Computed values

| formula | space group | system | functional | remark | result | measured |
|---|---|---|---|---|---|---|
| VWNbC3 | Cm | - | HSE | doubtful: it includes the strain energy of another functional's geometry | formation energy -0.16 eV per atom | - |
| Fr3Cs3H2Br4 | C2/m | - | r²SCAN+SOC | - | calculated band gap 3.17 eV | - |
| BiTa2K3O9 | P-3m1 | +2.25% biaxial strain in the (0001) plane, other dimensions held | HSE | doubtful: two programs disagree under PBEsol | energy relative to the unstrained cell 16.85 meV/atom | - |
| Cu2W3 | I4/mmm | - | PET-OMat-S (machine-learned potential) | - | formation energy 0.31 eV per atom | - |
| PtSiGe | Pmn21 | - | OFR2 | - | density of states within about 0.2 eV of the Fermi level 0.363 states/eV per atom | - |
| MgZr2 | I4/mmm | on the lattice of Zr2Cd | HSE | - | lowest optical phonon at the zone centre (negative if imaginary) 154.9 cm⁻¹ | - |
| titanium monoselenide (TiSe) | P-6m2 | - | CHGNet 0.3.0 (machine-learned potential) | - | volume 17.2 Å³ per atom | TiSe (P63/mmc): volume 17.06 Å³/atom (diffraction) |
| K2NaPO4 | I-4 | - | HSE | - | calculated smallest direct gap 6.053 eV | - |